Simulation summary

crystal	symmetry	method	remark	formation enthalpy [eV atom⁻¹]	expt.
Ta2Cu2In	No. 139	r2SCAN+SOC	doubtful: it includes the strain energy of another functional's geometry	0.15	-
LaPd2Al	No. 59	WC	doubtful: it includes the strain energy of another functional's geometry	-0.84	-
C15 Cr2Zr	No. 227	AM05	-	-0.03	-
InGa4BSb6	No. 156	r2SCAN+D3(BJ)	-	-0.01	-
NbNi2Si2	No. 139	DFT-LDA	-	-0.67	-
AsP7	No. 1	vdW-DF2	-	0.02	-
SnSi3Ge3C	No. 8	DFT (r2SCAN)	-	0.29	-
PdSi2	No. 225	PET-OMat-S (machine-learned potential)	-	-0.21	-
FrK4Br5	No. 71	DFT (PBEsol)	-	-1.83	-
ordered AlAs0.8Sb0.2	No. 119	DFT (PBEsol)	-	-0.36	-
CaVO3	No. 63	DFT (PBEsol)	-	-2.76	-
ScInBiO2	No. 107	rMS-RPBEl	-	-1.57	-
CaMg2Te3	No. 71	DFT (PBEsol)	-	-1.08	-
columbite-type magnesium metaniobate	-	DFT (r2SCAN)	-	-2.99	formation enthalpy -2576 kJ/mol (powder, DSC heat of reaction of MgO with Nb2O5)
Ca4Zn3HgAs4	No. 1	hybrid DFT (HSE06)	-	-0.83	-
ordered Na0.75Li0.25Cl	No. 44	DFT (r2SCAN)	-	-2.02	-
Ba2Sc2P2C	I4/mmm	hybrid DFT (HSE06)	doubtful: it includes the strain energy of another functional's geometry	-1.09	-
Y2HfTiN2O4	No. 5	DFT (PBEsol)	-	-2.82	-
Mo2TiC3	I4/mmm	RPA@r2SCAN	-	-0.28	-
Ti2InAlC	No. 123	PET-OMAD-S (machine-learned potential)	-	-0.40	-
MgY2In	No. 225	DFT (r2SCAN)	-	-0.44	-
Ti4Mo4C3N	No. 107	DFT-LDA	doubtful: it includes the strain energy of another functional's geometry	-0.77	-
Fr2Cs3HBr4	No. 8	r2SCAN+D4	-	-1.73	-
KRbTiF4Cl2	No. 8	hybrid DFT (HSE06)	-	-2.91	-
SrCaO2	R-3m	RPA@r2SCAN	-	-3.11	-
Y6C3Se2S	C2/m	SevenNet-l3i5 (machine-learned potential)	-	-1.22	-
Mo2TiTe6	R-3	r2SCAN+rVV10	-	-0.35	-
Y2ZrAl6	No. 191	PBEsol+SOC	doubtful: it includes the strain energy of another functional's geometry	-0.49	-
cadmium carbodiimide	No. 119	DFT-LDA	-	0.01	-
Hf3TiRh4As4	No. 215	DFT (PBEsol)	-	-0.94	-
RbLiPtF6	No. 149	DFT (PBEsol)	-	-2.15	-
Nd2Ni2GeSi	P-6m2	PET-OMat-S (machine-learned potential)	-	-0.71	-